Calculated properties

We ran HSE06 hybrid DFT on Ta2ZnC (space group R3m) and found that its calculated bandgap is 0.00 eV.

We ran HSE06 hybrid DFT on NaSrBa2 (space group F-43m, No. 216) (on the lattice of Ba2SrCa) and found that its calculated bandgap is 0.00 eV.

We ran DD-RSH-CAM on ZnCaO2 (space group Cmcm, No. 63) and found that its calculated bandgap is 5.17 eV.

When IrSrGe2 (space group R-3m, No. 166) (+2.25% biaxial strain in the (0001) plane, other dimensions held) is calculated with HSE12s, the calculated bandgap is 0.00 eV.

When cubic antiperovskite SnSr3O (-1.6% uniaxial strain along [001]) is calculated with SCAN, the calculated bandgap is 0.00 eV.

When Hf2GeSb3 (space group P-4m2) is calculated with r²SCAN+SOC, the calculated bandgap is 0.00 eV.

We ran TASK on Fe2GaAl (space group I4/mmm) and found that its calculated bandgap is 0.00 eV.

We ran r²SCAN+D3(BJ) on Na2TeO4 (space group I4/mmm) and found that its calculated bandgap is 2.04 eV.

We ran HSE12s on AlCrCl6 (space group R-3, No. 148) and found that its calculated bandgap is 3.44 eV.

When In3P2Sb (space group I-4m2, No. 119) (at 3 GPa) is calculated with HSE06 hybrid DFT, the calculated bandgap is 0.86 eV.

We ran HISS on ordered CuIn0.5Al0.5Se1.5S0.5 (space group P1, No. 1) and found that its calculated bandgap is 2.23 eV.

We ran TASK on ordered PbSe0.8Te0.2 (space group R-3m, No. 166) and found that its calculated bandgap is 1.44 eV.

We ran PBEsol+SOC on In2GaZnAu4Ca2 (space group C222, No. 21) (on the lattice of Ba2Au4ZnGaIn2) and found that its calculated bandgap is 0.00 eV.

We ran DSH on elemental nitrogen (N) (space group P-1, No. 2) (at 2 GPa) and found that its calculated bandgap is 13.40 eV. Experiment gives N2 (Pa-3) an optical gap of 8.5 eV (film, 6 K, VUV absorption).

We ran HISS on ordered Bi2S0.5Se0.5Te2 (space group Pm, No. 6) and found that its calculated bandgap is 1.32 eV.

We ran HSE06 hybrid DFT on ordered Cs0.5K0.5CdAs0.75P0.25 (space group Cm, No. 8) and found that its calculated bandgap is 0.60 eV.